Simulation summary

Calculations on a (101̄0) slab of trigonal Cd₂Pb₄Se₅Te (P3̄m1) (film 3.7 angstroms in thickness) with TASK yield an ionization potential of 4.97 eV.
Calculations on a (0001) slab of rhombohedral BLa₂Pd₆ (R3̄m) (film 15.4 angstroms in thickness) with DFT (r2SCAN) yield a γ_surf of 0.93 J/m2.
With DFT (PBEsol), we obtain for a neutral Si vacancy (V_Si) (8-fold site) in monoclinic PtSi₂Zr (P2₁/m) (32-atom host supercell, chemical potentials taken from the elemental phases) an E_form of 1.82 eV.
With PET-OMat-S (machine-learned potential), we obtain for a (110) slab of cubic AlRuTaV (F4̄3m) (film 8.7 angstroms in thickness) a γ_surf of 2.17 J/m2.
Calculations on a (101̄0) slab of hexagonal Al₆RuSi₂ (P6̄2m) (film 5.8 angstroms in thickness) with r2SCAN+SOC yield a DOS near EF (about ±0.2 eV) of 0.277 states/eV per atom.
With vdW-DF-cx, we obtain for a (100) film of MgLa2Ga2 (about 8 Å thick (on the ordered crystal's own axes)) a DOS near EF (about ±0.2 eV) of 0.893 states/eV per atom.
Calculations on a (112̄0) slab of rhombohedral CGaV₂ (R3m) (film 4.3 angstroms in thickness) with DFT (r2SCAN) yield a DOS near EF (about ±0.2 eV) of 0.335 states/eV per atom.
With DFT (PBEsol), we obtain for tetragonal PtRh₂ (I4/mmm) (remark: without LO-TO splitting) a highest-frequency Γ mode without LO–TO splitting of 231 1/cm.
With r2SCAN+SOC, we obtain for a neutral Ir antisite on the Al site (Ir_Al) in tetragonal Al₄CaIrSi₂ (P4/mmm) (32 atoms per supercell) a DOS near EF (about ±0.4 eV) of 0.253 states/eV per atom.
With r2SCAN+D4, we obtain for triclinic Hg₃Mg₂SbTe₆Zn₂ (P1) (dopants on mutually distant sites) (remark: doubtful: it includes the strain energy of another functional's geometry) a pairwise interaction energy ΔE_int (positive = repulsive) of 0.356 eV.
With HSE06+D3, we obtain for In2Se5 (Cc) an atomic volume of 28.7 A^3/atom.
Measurements on MnWO4 (wolframite, monoclinic P2/c) find an ordered moment of 4.5 μB (for Mn, 9 K, neutron diffraction). With hybrid DFT (HSE06), we obtain for MnWO4 (Cmcm) (remark: not the ground state) a calculated maximum gap around the Fermi energy of 3.731 eV, a calculated E_gap (HOMO-LUMO) of 3.731 eV and a maximum spin magnetic moment on a single atom of 4.379 Bohr magnetons.
With DFT (PBEsol), we obtain for triclinic MnNi₄Pt₂ (P1̄) an atomic volume of 12.2 A^3/atom.
With HSEsol, we obtain for a (100) slab of monoclinic GaInN₃Y (P2₁) (film 10.6 angstroms in thickness) a calculated bandgap of 2.33 eV.
Calculations on monoclinic AgPd₅ (C2/m) with r2SCAN+SOC yield a calculated bandgap of 0.00 eV.
With hybrid DFT (HSE06), we obtain for Co replacing Mg (Co_Mg) in orthorhombic MgO₃V (Cmcm) (substituted fraction x = 1/6) a substitution energy E_sub of 2.75 eV.
Calculations on Nb replacing Sn (Nb_Sn) in tetragonal AgInSnTe₄ (I4̄) (substituted fraction x = 1/5) with DFT (r2SCAN) yield a total magnetic moment per cell of 1 Bohr magnetons and a maximum spin magnetic moment on a single atom of 0.746 Bohr magnetons.
Calculations on a (100) slab of tetragonal Ag₂In₂Sn (P4/mbm) (film 12.3 angstroms in thickness) with hybrid DFT (HSE06) yield an electron work function of 4.11 eV.
With rev-vdW-DF2, we obtain for Co replacing Pd (Co_Pd) in cubic PdSe₂ (Pa3̄) (with 25% cobalt) a DOS near EF (about ±0.4 eV) of 0.622 states/eV per atom.
Measurements on CoNi (Fm-3m) find a saturation moment per atom of 1.2 μB (extrapolated to 0 K and infinite field, magnetic induction). Calculations on monoclinic CoNi (C2/m) with mBEEF yield a net magnetic moment μ of 1.27 μ_B/atom.
With r2SCAN+D4+SOC, we obtain for rhombohedral Ag₂CaLi₂P₂ (R3̄m) a calculated bandgap of 0.00 eV.
Calculations on a (100) slab of tetragonal Mn₂Si₂Y (I4/mmm) (film 5.8 angstroms in thickness) with optB86b-vdW (remark: doubtful: it includes the strain energy of another functional's geometry) yield a γ_surf of 2.38 J/m2.
Calculations on a (110) slab of cubic HNZr (F4̄3m) (film 8.8 angstroms in thickness) with DFT (PBEsol) yield an ionization potential of 4.38 eV.
Calculations on La2CrFeB8 (Amm2) with PET-OMat-S (machine-learned potential) yield a heat of formation of -0.42 eV atom⁻¹.
With DFT (r2SCAN), we obtain for the (110) surface of Hf3RuZn2 (P4/mmm) (4.6 Å film) a DOS near EF (about ±0.2 eV) of 1.409 states/eV per atom.
With DFT (r2SCAN), we obtain for a neutral Co vacancy (Vac_Co) (site 6 of 7) in orthorhombic Co₁₃V₃ (Amm2) (supercell size: 32 atoms, chemical potential limit: V-rich) (remark: doubtful) an E_form of 1.83 eV.
With HSEsol, we obtain for a (010) slab of triclinic CdCsLiO₂ (P1̄) (film 16.9 angstroms in thickness) (remark: doubtful: it includes the strain energy of another functional's geometry) a γ_surf of 0.56 J/m2.
With HSEsol, we obtain for the (10-11) surface of Na4BaAs2 (R-3m) (12.8 Å film) (remark: doubtful: it includes the strain energy of another functional's geometry) a γ_surf of 0.42 J/m2.
With DFT (r2SCAN), we obtain for a neutral O vacancy (next to 3 Pt) in a sheet of MnPt3O8 (36-atom cell) (remark: not the ground state) a total magnetic moment per cell of 9 Bohr magnetons and a maximum spin magnetic moment on a single atom of 2.762 Bohr magnetons.
Calculations on the (10-10) surface of Rh2Au3Zn4 (P-3m1) (14.8 Å film) with DFT (r2SCAN) yield an average nearest-neighbor distance ⟨dNN⟩ of 2.562 Å, a film thickness t from the outermost nuclear positions of 13.60 Å and a shortest interatomic distance of 2.464 Å.
Calculations on a neutral Nb vacancy (V_Nb) (site 1 of 4) in monoclinic N₇Nb₄Zr₃ (Cm) (42 atoms per supercell) with vdW-DF3-opt2 yield a DOS near EF (about ±0.4 eV) of 0.338 states/eV per atom.
With DFT (PBEsol), we obtain for a (112̄0) thin film of CuO₂Sc (thickness of about 10 Å, with substitution of the outermost Sc by Al) an average nearest-neighbor distance ⟨dNN⟩ of 1.856 Å, a thickness between the outermost atoms of 7.809 Å and a nearest-neighbour separation between a substitutional atom and the host film of 1.788 Å.